TiSnS4 (#65) was studied in PET-OMat-S (machine-learned potential), where its volume equals 21.9 Å³ per atom.

Within GGA-PBE, ordered In0.5GaAl0.5O3 (#8) ((001)-plane biaxial strain: +1%) is found to have a volume of 11.8 Å³ per atom.

CuIn3 (Pm-3m) was studied in MACE-MPA-0 (machine-learned potential), where its volume equals 22.8 Å³ per atom.

HfTaCSi (#160) was studied in revTPSS, where its volume equals 14.5 Å³ per atom.

Within rigid-ion Morse (force field), triclinic CaGe2O5 (under uniaxial strain of +3% in the [010] direction) is found to have a volume of 11.8 Å³ per atom. When unstrained CaGe2O5 (P-1) is measured, the volume is 11.35 Å³/atom (diffraction).

Within PET-OMAD-S (machine-learned potential), Sr5Bi3 (#193) is found to have a volume of 37.2 Å³ per atom.

rocksalt CsI was studied in LDA, where its volume equals 52.1 Å³ per atom. In experiments on CsI (Pm-3m), the volume is 47.62 Å³/atom (diffraction).

Ba2SiN2Cl2 (#12) (under 2 GPa) was studied in r²SCAN, where its volume equals 25.0 Å³ per atom.